{"compound": "NiSn", "space_group": "P63/mmc, #194", "system": "same cell size and shape as PtSn", "method": "HSE06", "density of states N(E) averaged over approximately EF ± 0.2 eV [states/eV per atom]": 0.435, "near-EF spin polarization [%]": -3.91, "largest local spin magnetic moment μ_spin [μ_B]": 0.193}
{"compound": "ZrNi2Si2", "space_group": "I4/mmm", "method": "r2SCAN+rVV10", "density of states N(E) averaged over approximately EF ± 0.2 eV [states/eV per atom]": 0.536}
{"compound": "LaYGa2", "space_group": "P4/mmm, #123", "method": "rMS-RPBEl", "atomic volume [Å³ per atom]": 24.8}
{"compound": "K2Ca2BiAs", "space_group": "P4mm", "system": "+1.5% biaxial strain in the (001) plane", "method": "r2SCAN", "calculated band gap [eV]": 1.52}
{"compound": "MgZn2SeTe2", "space_group": "Imm2, #44", "system": "shear strain of +4.5% between the [100] and [010] directions", "method": "PBEsol", "frequency of the lowest Γ-point optical mode (negative values denote imaginary frequencies) [cm^-1]": 53.35, "average ε∞": 7.332, "direction-averaged n(0)": 2.708}
{"compound": "W2RuPt", "space_group": "Pmmm", "method": "r2SCAN", "electrical resistivity at 300 K [micro-ohm cm]": 13.6}
{"compound": "BaCuAlSi2", "space_group": "I-4m2", "system": "+1.6% uniaxial strain along [001]", "method": "r2SCAN", "average strain perpendicular to the loading direction [%]": -0.443}
{"compound": "Zr3Rh2AuAl3", "space_group": "P-62m, #189", "method": "SCAN", "heat of formation [eV atom⁻¹]": -0.98}
{"compound": "NiAlGe", "space_group": "F-43m, #216", "system": "+0.8% axial strain in the [110] direction", "method": "HSE06", "calculated band gap [eV]": 0.00}
{"compound": "vacancy-ordered double perovskite cesium tellurium chloride", "method": "PBEsol", "atomic volume [Å³ per atom]": 31.5, "expt.": "volume = 31.65 Å³/atom (diffraction)"}
{"compound": "KMgCuS2", "space_group": "P2/c", "system": "+3% shear strain between [001] and [010]", "method": "HSE06+BSE", "Eb (lowest direct exciton) [eV]": 0.577, "n_BSE(589 nm)": 2.267}
{"compound": "BaPdZnIn", "space_group": "R3m, #160", "system": "same cell size and shape as BaAuZnIn", "method": "r2SCAN", "frequency of the lowest Γ-point optical mode (negative values denote imaginary frequencies) [cm^-1]": 54.68}
{"compound": "bismuth sulfide (Bi2S3)", "space_group": "R-3c, #167", "method": "LDA", "calculated minimum direct band gap [eV]": 1.246, "expt.": "Bi2S3 (Pnma): smallest direct gap = 1.7 eV (electrodeposited film)"}
{"compound": "TaIrAu", "space_group": "Imm2", "method": "SevenNet-0 (machine-learned potential)", "remark": "doubtful: it relaxed to a cell whose proportions differ from the given one's by over 8%", "frequency of the lowest Γ-point optical mode (negative values denote imaginary frequencies) [cm^-1]": 67.05}
{"compound": "MgCu2SiS2TeSe", "space_group": "P1, #1", "method": "PET-OMAD-S (machine-learned potential)", "heat of formation [eV atom⁻¹]": -0.54}
{"compound": "strontium aluminum tantalate (Sr2AlTaO6)", "space_group": "Fm-3m, #225", "system": "same cell size and shape as Ba2AlTaO6", "method": "r2SCAN", "avg. NN distance rNN [Å]": 2.147, "mean distance between the strontium site and the 12 closest atoms [Å]": 2.819}
{"compound": "TaOs2In", "space_group": "Fm-3m, #225", "method": "MACE-MPA-0 (machine-learned potential)", "heat of formation [eV atom⁻¹]": -0.01}
{"compound": "RbSrCO3F", "space_group": "P-6m2, #187", "system": "+2% biaxial strain parallel to (10-10), zero out-of-plane strain", "method": "M06-SX", "calculated band gap [eV]": 6.06}
{"compound": "indium monosulfide (InS)", "space_group": "Pnnm, #58", "system": "-3.6% biaxial strain parallel to (100)", "method": "PBEsol on HSE06 bands + spin-orbit coupling", "directionally averaged electron mobility at 300 K [cm² V⁻¹ s⁻¹]": 58.65, "average electron mobility in the strained plane at 300 K [cm² V⁻¹ s⁻¹]": 78.27, "electron mobility μ⊥ (perpendicular to the strained plane, T = 300 K) [cm² V⁻¹ s⁻¹]": 19.40, "μp at 300 K (isotropic average) [cm² V⁻¹ s⁻¹]": 27.55, "hole mobility at 300 K averaged over directions in the strained plane [cm² V⁻¹ s⁻¹]": 19.82, "hole mobility μh normal to the plane of strain at 300 K [cm² V⁻¹ s⁻¹]": 43.01, "expt.": "unstrained InS (orthorhombic, Pnnm): electron mobility = 50 cm²/(V s)"}
{"compound": "TiAuZn2", "space_group": "P4/mmm, #123", "method": "MACE-MPA-0 (machine-learned potential)", "bulk elastic modulus [GPa]": 118}
{"compound": "YScTi", "space_group": "I4mm", "method": "r2SCAN", "basal-plane resistivity scaling figure of merit (ρ0λ) [10⁻¹⁶ Ω m²]": 10.04, "ρλ product along [001] [10⁻¹⁶ Ω m²]": 24.38}
{"compound": "In4P2NSb", "space_group": "P3m1, #156", "method": "PBEsol", "bulk elastic modulus [GPa]": 64}
{"compound": "beta-MoNi4", "system": "+3% biaxial strain parallel to (001)", "method": "r2SCAN", "atomic volume [Å³ per atom]": 11.6, "expt.": "unstrained MoNi4 (I4/m): volume = 11.66 Å³/atom (diffraction)"}
{"compound": "Rb2Pb2STe2", "space_group": "C2/m, #12", "method": "vdW-DF3-opt2", "directionally averaged hole effective mass (harmonic mean) [m₀]": 0.561}
{"compound": "InMnO3", "space_group": "P63/mmc, #194", "system": "under an applied pressure of 3 GPa", "method": "PBEsol", "density of states N(E) averaged over approximately EF ± 0.2 eV [states/eV per atom]": 0.156, "near-EF spin polarization [%]": -25.01, "largest local spin magnetic moment μ_spin [μ_B]": 3.089, "expt.": "InMnO3 (hexagonal manganite, P63cm) at ambient pressure: ordered moment = 3.25 μB (for Mn, 1.5 K, neutron powder diffraction)"}
{"compound": "La6AsP3Se2", "space_group": "C2", "system": "+0.8% biaxial strain in the (100) plane", "method": "HSE06", "calculated band gap [eV]": 0.00}
{"compound": "Sc2ZrPdPt2", "space_group": "C2/c, #15", "method": "r2SCAN", "shortest Zr nearest-neighbour distance [Å]": 2.736, "distance from zirconium to the furthest atom in its first coordination sphere [Å]": 2.769}
{"compound": "zinc-blende gallium arsenide", "space_group": "F-43m, #216", "system": "shear strain of +6.75% between the [001] and [110] directions", "method": "HSE06", "remark": "without LO-TO splitting", "highest Γ-point phonon frequency [cm^-1]": 276, "expt.": "unstrained GaAs (F-43m): highest zone-centre phonon = 268.2 cm⁻¹ (far-infrared ellipsometry)"}
{"compound": "Y2TiIn2", "space_group": "Immm, #71", "method": "LDA (VWN)", "net magnetization [μB per atom]": 0.25}
{"compound": "InAl2As3", "space_group": "I-4m2, #119", "method": "PET-OMAD-S (machine-learned potential)", "Voigt–Reuss–Hill shear modulus [GPa]": 30.33, "E_VRH [GPa]": 78.32, "elastic stiffness c11 [GPa]": 111.2, "elastic stiffness c12 [GPa]": 28.19, "elastic stiffness c13 [GPa]": 49.09, "elastic stiffness c33 [GPa]": 88.06}
{"compound": "cobalt monosilicide (CoSi)", "space_group": "Pnma, #62", "system": "+2.4% biaxial strain parallel to (001)", "method": "HSE06", "calculated band gap [eV]": 0.00}
{"compound": "SnCu", "space_group": "P6/mmm, #191", "method": "HSE06", "remark": "doubtful: it includes the strain energy of another functional's geometry", "total energy with respect to the P63/mmc structure [meV atom⁻¹]": 77.37}